Simulation summary

| crystal | symmetry | case | method | remark | result | measured |
|---|---|---|---|---|---|---|
| CaB6 | No. 221 | -1.5% strain applied along the [001] axis | r2SCAN+D3(BJ) | - | E_strain 3.282 meV/atom; uniaxial stress (tension positive) -6.989 GPa | - |
| CoB | Pnma | +2.4% uniaxial strain along [010], other dimensions held | GGA-PBEsol | doubtful | DOS near EF (about ±0.2 eV) 0.201 states/eV per atom | - |
| rhombohedral KAsF6 | No. 148 | - | PET-MAD-S 1.6 (machine-learned potential) | - | V/N 13.7 Å3/atom | volume = 14.17 Å³/atom (291 K, diffraction) |
| Li2GeS3 | No. 9 | - | GGA-PBEsol | - | calculated bandgap 2.48 eV | - |
| YScGaN3 | No. 156 | -2% biaxial strain parallel to (0001) | PET-OMAD-S (machine-learned potential) | - | V/N 11.2 Å3/atom | - |
| CoNiSi4 | No. 166 | +3% biaxial strain parallel to (0001) | GGA-PBEsol | - | cell length a 3.882 Å; c 18.16 Å; D_calc 4.832 g/cm3; mean nearest-neighbour distance 2.306 Å; shortest Si nearest-neighbour distance 2.269 Å; longest Si–neighbour distance in the first coordination sphere 2.745 Å | - |
| ScSbSTe2 | No. 160 | - | PBE+D3(BJ) | - | K0 36 GPa | - |
| GeSc2Se2Te2 | No. 160 | - | LDA | - | V/N 25.3 Å3/atom | - |